First-principles data

ThPa3Co4Sn4 [I-42m, tetragonal] by r2SCAN -> volume per atom 21.7 Å³/atom
BeCO3 [Cmc21] by r2SCAN -> magnetic moment 0.00 Bohr magnetons per atom
C3HSe [P-1] by r2SCAN+D4 -> magnetic moment 0.00 Bohr magnetons per atom
Cs2W2O7 [R-3m, rhombohedral] by r2SCAN+rVV10 -> magnetic moment 0.00 Bohr magnetons per atom
Ta2O3F4 [Cmcm, orthorhombic] by HSE06 -> magnetic moment 0.00 Bohr magnetons per atom
Sr2AlSbO6 [P4/mmm, tetragonal] by HSE06 -> formation enthalpy -2.53 eV per atom
ScPS4 [P-1] by DD-r2SCANH -> theoretical Eg 3.24 eV
Pd6SiP [Amm2, orthorhombic] by r2SCAN -> formation enthalpy -0.53 eV per atom
YBr4O(ClO2) [Pc, monoclinic] by r2SCAN -> magnetic moment 0.00 Bohr magnetons per atom
LiNi3O4 [I4/mmm, tetragonal] by r2SCAN+U -> formation enthalpy -1.33 eV per atom
CsNiTlAs2 [Cmcm, orthorhombic] by r2SCAN+rVV10 -> volume per atom 28.0 Å³/atom
Cd3MnSe4 [P3m1, trigonal] by r2SCAN+rVV10 -> formation enthalpy -0.76 eV per atom
NaSc2BF2 [P-3m1, trigonal] by r2SCAN -> magnetic moment 0.00 Bohr magnetons per atom
AuTh2N2 [I4/mmm, tetragonal] by PBEsol -> majority-minus-minority spin polarisation of the current 0.0 %
Cs2Pb2O3 [R3m] by r2SCAN -> formation enthalpy -1.35 eV per atom
ZrVSb [P-3m1, trigonal] by r2SCAN -> volume per atom 19.5 Å³/atom
Mg2SiO4 [Cmc21, orthorhombic] by HSE06 -> formation enthalpy -2.72 eV per atom; vs experiment: Mg2SiO4 (olivine, Pnma): formation enthalpy = -2170.4 kJ/mol, or -3.2135 eV/atom (298.15 K)
Na2SrCdSb2 [Pmc21], temperature: 300 by Boltzmann equation in PET-MAD, on a structure that the potential relaxed and DFT didn't -> isotropic average of the lattice thermal conductivity κl at 300 K from MLP-based BTE calculations 0.67 W m-1 K-1, BTE-calculated κ_latt in the direction of easiest heat flow at 300 K (ML interatomic potential) 0.85 W m-1 K-1, lowest principal lattice thermal conductivity (LTC) at 300 K from a phonon BTE calculation with a machine learning potential (MLP) 0.46 W m-1 K-1, ratio of maximum to minimum directional lattice thermal conductivity at 300 K from the Boltzmann transport equation with a machine learning interatomic potential 1.84, directionally averaged lattice thermal conductivity κL of the isotopically pure crystal at 300 K from the phonon BTE with an ML potential 0.67 W m-1 K-1, average fractional linewidth Γ/ω at T = 300 K from the phonon BTE with an ML potential 3.6 %
Be2B3 [R-3m, rhombohedral] by r2SCAN+rVV10 -> magnetic moment 0.00 Bohr magnetons per atom
CuAl2Se3I [Cm, monoclinic] by PBEsol -> crystallographic density Dx 4.63 g/cc
LiNbO3-type LiReO3 by r2SCAN -> magnetic moment 0.00 Bohr magnetons per atom
Rb3Nb(O2)4 [I-42m, tetragonal] by r2SCAN (remark: without LO-TO splitting) -> highest phonon wavenumber at q = 0 (without LO–TO splitting) 910 1/cm; vs experiment: highest zone-centre phonon = 838 cm⁻¹ (powder, Raman)
HfW3N [P4/nmm] by PBEsol, at 300 K with vibrations -> mean atomic volume at T = 300 K from the PBEsol functional with lattice vibrations 14.14 Å³/atom
Na3AuS2 [R-3c, rhombohedral] by r2SCAN+rVV10 -> minimum optical phonon frequency at q = 0 58 1/cm, highest Γ-point phonon frequency including LO–TO splitting 384 1/cm
rhombohedral CsGeCl3 by r2SCAN+rVV10 -> crystallographic density Dx 3.37 g/cc, formation energy ΔEcp relative to the most competing phases -16 meV/atom, cohesive energy Ec 3.35 eV per atom; vs experiment: CsGeCl3 (hexagonal): density = 3.15 g/cm³ (298 K)
NaMgPd2Sb2 [P-4m2, tetragonal] by r2SCAN -> minimum plasma energy over polarizations 5.61 eV, flat-surface solar absorptance 29 %, plasmonic FOM (−Re ε/Im ε) at 633 nm 3.40, R at 633 nm 83 %, visible light transmittance of a film 10 nm thick 81 %
Ba3Zr2Se3S4 [I4/mmm] by r2SCAN+rVV10 -> volume per atom 27.8 Å³/atom
2H-WSe2 by HSE06 -> theoretical minimum direct energy gap 1.94 eV; vs experiment: smallest direct gap = 1.71 eV (2H, 77 K, A exciton transition energy, exciton binding not added)
TbOI [P4/nmm, tetragonal] by HSE06 (remark: 4f levels left out) -> theoretical minimum direct energy gap 4.67 eV
rocksalt CaTe [Fm-3m, cubic] by a calculation of effective masses (r2SCAN on HSE06's structure, without spin-orbit coupling) -> minimum eigenvalue of the hole effective-mass tensor 0.61 mₑ, largest principal effective mass of holes 0.61 mₑ, density of states effective mass of holes mdh 1.16 mₑ, vertical energy spacing from the valence band edge to the next band below 0.00 eV, smallest energy separation to the next band among states near the valence band maximum 0.00 eV
K2Cd3Tl [R-3m, rhombohedral] by r2SCAN -> formation enthalpy -0.10 eV per atom
KLiNiC2 [Cm, monoclinic] by r2SCAN+rVV10 -> volume per atom 19.6 Å³/atom